Calculated properties

compound	symmetry	system	experiment	method	result
Cu2S	C2/m	-	Cu2S (P43212): volume = 15.02 Å³/atom (diffraction)	rVV10	volume 15.4 Å^3/atom
ordered W0.25Mo0.75N	Pmm2	-	-	optB88-vdW	density of states N(E) averaged over approximately EF ± 0.2 eV 0.557 states/eV per atom
LiTlS	P3m1	-	-	r²SCAN	direction-averaged hole mass mh (harmonic mean) 0.495 m_0
TlCdAsCl6	P312	-	-	MGGAC	direction-averaged hole mass mh (harmonic mean) 1.222 m_0
AlS	Pnnm	-	-	r²SCAN	ρ_calc 2.114 g/cm^3; mean nearest-neighbour distance 2.295 angstrom; a 5.538 angstrom; lattice constant b 9.232 angstrom; unit cell dimension c 3.628 angstrom; ⟨dNN⟩ (Al site, 4-fold coordination) 2.374 angstrom
CdI2-type HfSe2	-	-	smallest direct gap = 2.02 eV (1T, reflectivity)	DD-PBE0	calculated min. direct gap 2.049 eV
BaIn2Ga2	I4/mmm	+1.2% biaxial strain in the (110) plane	-	PBEsol	volume 25.5 Å^3/atom
ScRhSi	P-62m	-	-	SevenNet-l3i5 (machine-learned potential)	formation energy per atom -1.11 eV/atom
Cu3Sc	I4/mmm	-	-	LDA	density of states N(E) averaged over approximately EF ± 0.2 eV 0.455 states/eV per atom; ⟨vF⟩ 4.977 10⁵ m/s
Sc4Au3In	R-3m	at 4.5 GPa	-	HSE06	volume 19.4 Å^3/atom
Sr2CaZn3	P4/mmm	-	-	revTPSS	density of states N(E) averaged over approximately EF ± 0.2 eV 0.675 states/eV per atom
Pd3TeS3Se2	Cm	-	-	HSE06+D3(BJ)	volume 17.9 Å^3/atom